Computed values

Cu2O (space group Pn-3m), (111) surface, 7.3 Å film / HSE06 hybrid DFT / computed minimum direct energy gap 2.004 eV; vs measured: bulk Cu2O (cuprite, Pn-3m): band gap = 2.06 eV
GaSe (space group C2/m), two-dimensional (2D) nanosheet, 3L / HSE06@PBE / computed minimum direct energy gap 2.420 eV; vs measured: bulk GaSe (phase not stated): smallest direct gap = 2.0 eV (single crystal, 298 K, E0 reflection peak at zone centre, same for both polarizations)
Zn2SSe (space group R3m), (11-20) surface, 5.9 Å film / HSE06@PBE / computed minimum direct energy gap 3.152 eV
(100) Ga₃Al₂P₄As surface (space group Imm2), 5.9 Å slab / HSE06@PBE / computed minimum direct energy gap 1.398 eV
(010) HfZrO₄ surface (space group P2₁/m), 3.6 Å slab / HSE06@PBE / computed minimum direct energy gap 5.650 eV
ZrTiO4 (space group Pmn21) / PW91 / computed minimum direct energy gap 3.433 eV; vs measured: ZrTiO4 (alloy, Pbcn): band gap = 3.65 eV (diffuse reflectance at room temperature)
(110) Ba₃ZnP₂S surface (space group P4/mmm), 13.2 Å slab / DFT (PBEsol) / computed minimum direct energy gap 0.601 eV
SnGe₃I₈ (space group R3̄m), two-dimensional (2D) nanosheet, 3L / r2SCAN+rVV10 / computed minimum direct energy gap 2.179 eV
wurtzite BP / HSE06@PBE / computed minimum direct energy gap 3.594 eV; vs measured: BP (F-43m): smallest direct gap = 4.25 eV (film, photo- and electroreflectance)
(010) α-HAlO₂ surface, 4.3 Å slab / HSE06@PBE / computed minimum direct energy gap 5.821 eV
SnSi3C4 (space group P3m1) / HSE06@PBE / computed minimum direct energy gap 3.590 eV
2H-InAs / HSE06 hybrid DFT / computed minimum direct energy gap 0.215 eV; vs measured: InAs (wurtzite, P63mc): band gap = 0.48 eV (nanostructure, 10 K, polarized photocurrent spectroscopy)
(112̄0) MgZn₂O₃ surface (space group P3m1), 6.5 Å slab / PBE+D3(BJ) / computed minimum direct energy gap 1.863 eV; vs measured: MgZn2O3 (alloy, P63mc): band gap = 3.99 eV (film, optical transmission)
HfO₂ (space group Pbca) / PBE0@PBE / computed minimum direct energy gap 6.566 eV; vs measured: HfO2 (phase not stated): smallest direct gap = 5.9 eV
InGaS₂ (space group R3m), two-dimensional (2D) nanosheet, 1L / HSE06@PBE / computed minimum direct energy gap 2.939 eV
(110) HfSnS₄ surface (space group Imma), 10.3 Å slab / LAK / computed minimum direct energy gap 1.618 eV
1T-HfS2 (space group P-3m1) / r2SCAN meta-GGA / computed minimum direct energy gap 2.141 eV
(110) ScInN₂ surface (space group P4/mmm), 9.2 Å slab / HSE06 hybrid DFT / computed minimum direct energy gap 1.394 eV
thortveitite-type In2Ge2O7 (space group C2/m), (110) surface, 5.3 Å film / HSE06@PBE / computed minimum direct energy gap 3.295 eV; vs measured: bulk In2Ge2O7 (C2/m): band gap = 4.43 eV
(001) β-Li₂SO₄ surface (space group P2₁/c), 7.9 Å slab / HSE06@PBE / computed minimum direct energy gap 7.479 eV
Hf₄S₃Se₅ (space group Cm) / PBE+D3(BJ) / computed minimum direct energy gap 0.387 eV
β-MgCl₂, two-dimensional (2D) nanosheet, 4L / PBE0@PBE / computed minimum direct energy gap 7.846 eV; vs measured: bulk MgCl2 (R-3m): band gap = 9.2 eV
zinc-blende CdTe (space group F-43m), (110) surface, 7.0 Å film / HSE06@PBE / computed minimum direct energy gap 2.109 eV; vs measured: bulk CdTe (F-43m): band gap = 1.45 eV (bulk)
AlSe (space group C2/m), sheet, 1 layer / PBEsol+D3(BJ) / computed minimum direct energy gap 2.611 eV
Ga₂TeSe (space group R3m), two-dimensional (2D) nanosheet, 1L / HSE06@PBE / computed minimum direct energy gap 1.892 eV; vs measured: GaTe0.5Se0.5 (alloy, monoclinic, C2/m): band gap = 1.8 eV (nanostructure, photoluminescence)
vacancy-ordered double perovskite Cs2PbCl6 (space group Fm-3m), (111) surface, 12.5 Å film / PBE+D3(BJ) / computed minimum direct energy gap 1.664 eV
(110) CsTlClBr surface (space group P4mm), 13.7 Å slab / HSE06@PBE / computed minimum direct energy gap 4.093 eV
(100) Mg₂SnSiN₄ surface (space group I4̄), 9.4 Å slab / DFT (PBE) / computed minimum direct energy gap 0.206 eV
SnGeSe₂ (space group P2₁/m), two-dimensional (2D) nanosheet, 2L / HSE06@PBE / computed minimum direct energy gap 1.323 eV
2H-SnS₂, two-dimensional (2D) nanosheet, 2L / r2SCAN+rVV10 / computed minimum direct energy gap 2.126 eV; vs measured: bulk SnS2 (P-3m1): smallest direct gap = 2.88 eV (optical measurement)
(0001) hexagonal Na₃Sb surface, 9.5 Å slab / DFT (PBE) / computed minimum direct energy gap 0.643 eV; vs measured: Na3Sb (hexagonal, P63/mmc): band gap = 1.1 eV (n-type photocathode)
Ge₂N₂O (space group Cmc2₁) / GLLB-SC / computed minimum direct energy gap 4.904 eV